First-principles data

At the DFT (PBEsol) level, Ag2PbS3 (Cmc21) shows a cell volume per atom of 24.6 A^3/atom.
At the rVV10 level, trigonal Zr3SSe3Te2 (P3m1) shows a D(E) averaged from about 0.2 eV below to about 0.2 eV above EF of 0.256 states/eV per atom.
According to DFT-LDA, monoclinic Li2Pb2S3 (C2/m) (remark: doubtful: it relaxed to a cell whose proportions differ from the given one's by over 8%; without LO-TO splitting) has a maximum zone-center phonon frequency (no LO-TO splitting) of 436 cm⁻¹.
Experiment gives Sr2CdAs2 (Cmc21) a = 4.446, b = 16.904, c = 7.588 Å (single crystal, single-crystal X-ray diffraction, on the paper's own axes). At the HSE06 hybrid DFT level, orthorhombic Sr2CdAs2 (Cmc21) shows an a-axis lattice constant of 4.463 Å, a unit-cell edge length b of 16.96 Å, a unit-cell parameter c of 7.683 Å, a crystallographic density Dx of 4.998 g/cm3, an average nearest-neighbor distance ⟨dNN⟩ of 2.884 Å and a mean bond length at the Cd site for 4-fold coordination of 2.777 Å.
According to DFT (PBEsol), orthorhombic In3Ga2P3As2 (Imm2) has a lowest q = 0 optical phonon frequency ν_opt (minus sign if imaginary) of 48.31 cm⁻¹.
At the PBEsol+DMFT level, NbS2F2 (P-1) shows a maximum long-time d-shell magnetic moment in the paramagnetic phase of 0.029 Bohr magnetons and a highest instantaneous on-site magnetic moment of the d electrons of 1.462 Bohr magnetons.
At the rVV10 level, rhombohedral In2S2Te (R3m) shows a cell volume per atom of 26.1 A^3/atom.
According to r2SCAN meta-GGA, monoclinic Ca2BiSbO6 (C2/m) (in the Ca2InSbO6 lattice) has a lowest q = 0 optical phonon frequency ν_opt (minus sign if imaginary) of -73.11 cm⁻¹.
According to r²SCAN+D3(BJ)-ATM+SOC, rhombohedral AcRhH6 (R-3m) ((0001) biaxial strain, ε = -3%) has a cell volume per atom of 9.6 A^3/atom.
According to r²SCAN+SOC, rhombohedral BaAu3 (R-3m) has a D(E) averaged from about 0.2 eV below to about 0.2 eV above EF of 0.285 states/eV per atom.
According to LAK, cubic Sc2ZnIn (Fm-3m) has a theoretical energy band gap of 0.00 eV.
At the DFT-LDA level, cubic ScCo4Zn (F-43m) shows a D(E) averaged from about 0.2 eV below to about 0.2 eV above EF of 1.420 states/eV per atom, a near-EF spin polarization of -62.51 % and a highest spin magnetic moment among all atomic sites of 1.103 Bohr magnetons.
At the PET-OMat-S (machine-learned potential) level, monoclinic Cs3LaLu2S6 (Cm) shows a polycrystalline shear modulus in the Voigt-Reuss-Hill approximation of 21.18 GPa, a polycrystalline Young's modulus (Hill) of 53.90 GPa, a Hill-averaged Poisson ratio of 0.272, an isotropic aggregate VP of 3.675 km s⁻¹, a polycrystalline transverse sound velocity of 2.055 km s⁻¹ and a θD^el of 219.7 K.
According to DFT (PBEsol), CeOsSi3 (I4mm) has an E_form of -0.68 eV/atom.
Experimentally, CaCl2 (Pnnm) has a formation enthalpy of -795.7 kJ/mol (298 K, experimental value from the JANAF tables). According to r2SCAN meta-GGA, CaCl2 (P42/mnm) has an E_form of -2.72 eV/atom.
At the HSE06 hybrid DFT level, trigonal Al4N2PAs (P3m1) shows a D(E) averaged from about 0.2 eV below to about 0.2 eV above EF of 0.030 states/eV per atom.
At the r2SCAN meta-GGA level, trigonal In4B2P3As3 (P3m1) (at p = 4 GPa) (remark: without LO-TO splitting) shows a maximum zone-center phonon frequency (no LO-TO splitting) of 744 cm⁻¹.
At the optB88-vdW level, orthorhombic Ta2WVC4 (Amm2) shows an E_form of -0.22 eV/atom.
In experiments on AgGaO2 (Pna21) at ambient pressure, the volume is 13.59 Å³/atom (293 K, diffraction). At the PET-OMat-S (machine-learned potential) level, α-AgGaO2 (at p = 5 GPa) shows a cell volume per atom of 12.1 A^3/atom.
According to r2SCAN meta-GGA, trigonal WVC (P-3m1) has a cell volume per atom of 11.7 A^3/atom.
At the SCAN level, trigonal Ni3Ga2Zn (P-3m1) shows an E_form of -0.36 eV/atom.
According to HSE06 hybrid DFT, tetragonal Al4As2PSb (I-4) has a lowest q = 0 optical phonon frequency ν_opt (minus sign if imaginary) of 99.77 cm⁻¹.
According to HSE06 hybrid DFT, tetragonal Ir2InPb (P4/mmm) has a C13 of 140.9 GPa, a C33 of 258.0 GPa, a C44 of 15.06 GPa, a Hill-averaged Poisson ratio of 0.405, an isotropic aggregate VP of 3.669 km s⁻¹ and a polycrystalline transverse sound velocity of 1.466 km s⁻¹.
At the DFT (PBEsol) level, monoclinic CaC2N2Se2 (C2/c) (+3.6% uniaxial deformation along [010], cell otherwise fixed) shows a lowest q = 0 optical phonon frequency ν_opt (minus sign if imaginary) of 35.31 cm⁻¹.